First-principles data

PBE+D3(BJ) predicts that Ge3Si3N8 (C2) has a calculated VBM–CBM gap of 3.03 eV.
DFT (PBE) gives a nanosheet of molybdenum(IV) telluride (-0.5% in-plane biaxial strain) a lowest q = 0 optical phonon frequency ν_opt (minus sign if imaginary) of 113.7 cm⁻¹.
Measurements on SbNa3 (P63/mmc) find a volume of 29.48 Å³/atom (diffraction). MACE-MPA-0 (machine-learned potential) predicts that cubic SbNa₃ has a volume per atom of 26.3 Å^3/atom.
r2SCAN meta-GGA predicts that Cd2Cr4O9F2 (C2/m) has a largest atomic spin magnetic moment of 2.670 μB.
GFN1-xTB (tight binding) gives rock-salt TiN (Fm-3m) (+0.5% uniaxial strain along [001]) a total energy per atom referenced to zero strain of 0.278 meV/atom and a uniaxial normal stress (compression negative) of 1.293 GPa.
DFT (PBE) gives CaZrCd4Sb4 (P2/m) (-1.5% biaxial strain in the (001) plane) a density of electronic states g(E) within roughly 0.2 eV on either side of the Fermi level of 0.363 states/eV per atom.
PET-OMAD-S (machine-learned potential) gives LuMgAlC2 (P-4m2) a K0 of 116 GPa.
PBE+D3(BJ) predicts that monoclinic ordered SnI₁.₅Br₁.₅ (Pm, no. 6) has an E_form of -0.78 eV/atom.
WC predicts that antiperovskite MgCNi₃ has a density of electronic states g(E) within roughly 0.2 eV on either side of the Fermi level of 0.880 states/eV per atom.
DFT (PBEsol) gives face-centered cubic elemental ruthenium (remark: doubtful) an energy with respect to the hexagonal close-packed structure of 126.6 meV/atom.
DFT (PBEsol) predicts that Zr2SiGe (Pmn21) (-1% biaxial strain in the (001) plane) has a density of electronic states g(E) within roughly 0.2 eV on either side of the Fermi level of 0.253 states/eV per atom, a total energy per atom referenced to zero strain of 3.500 meV/atom and an average in-plane normal stress (+ tensile, − compressive) of -3.187 GPa.
DFT-LDA predicts that orthorhombic Si₂CO₆ (C222, no. 21) has an E_form of -2.31 eV/atom.
As measured, PbZrO3 (Pm-3m) has a C11 of 212 GPa (cubic perovskite, single crystal, paraelectric phase, 151 K above Tc, slightly clamped, Brillouin light scattering) and a C44 of 71.3 GPa (cubic perovskite, single crystal, paraelectric phase, about 151 K above the antiferroelectric transition, Brillouin light scattering). PET-OMAD-S (machine-learned potential) gives cubic lead(II) zirconate an isotropic shear modulus μ (Hill approximation) of 76.15 GPa, a VRH-averaged elastic modulus E of 197.1 GPa, a C11 of 313.4 GPa, a C12 of 82.37 GPa, a C44 of 57.27 GPa and a ν (Hill average) of 0.294.
DFT (PBE) predicts that tetragonal ordered Zr₀.₅Hf₀.₅O₂ (P4̄m2, no. 115) (+2% biaxial strain parallel to (001)) has a volume per atom of 11.8 Å^3/atom.
DFT (PBEsol) gives monoclinic GaSc₂YN₄ (P2/m, no. 10) a polycrystalline shear wave velocity of 4.673 km/s and a Debye temperature from elastic constants of 680.2 K.
HSE06 hybrid DFT predicts that a nanosheet of diantimony trisulfide has an electron affinity χ of 4.83 eV.
rigid-ion Morse (force field) predicts that Gd2Sn2O7 (Fd-3m) (-4.5% biaxial strain in the (001) plane) has a total energy per atom referenced to zero strain of 59.10 meV/atom and an average in-plane normal stress (+ tensile, − compressive) of -16.84 GPa.
DFT-LDA gives ZrBr4 (P2/c) (-1.5% biaxial strain in the (001) plane) a CBM effective mass of 2.03 m₀.
DFT-LDA predicts that orthorhombic ZnCoSiO₄ (Imma, no. 74) has a CBM effective mass of 2.10 m₀.
DFT (PBEsol) predicts that ilmenite-type calcium metastannate (uniaxial strain ε = -0.5% along [0001]) has a total energy per atom referenced to zero strain of 0.200 meV/atom and a uniaxial normal stress (compression negative) of -0.706 GPa.
r2SCAN meta-GGA predicts that YSc2InN4 (P2/m) (+3.6% biaxial strain in the (001) plane) has a volume per atom of 13.3 Å^3/atom.
PET-OMat-S (machine-learned potential) predicts that tetragonal ScYN₂ (I4₁/amd, no. 141) has an isotropic shear modulus μ (Hill approximation) of 127.5 GPa, a VRH-averaged elastic modulus E of 306.8 GPa, a C11 of 328.7 GPa, a C12 of 87.42 GPa, a C13 of 93.37 GPa and a C33 of 344.1 GPa.
DFT (PBE) gives trigonal InCuPd (P3m1, no. 156) a volume per atom of 16.2 Å^3/atom.
DFT-LDA gives a nanosheet of bismuth sulphide (+6% uniaxial strain along the shortest lattice vector) a calculated direct gap Eg,dir of 1.130 eV.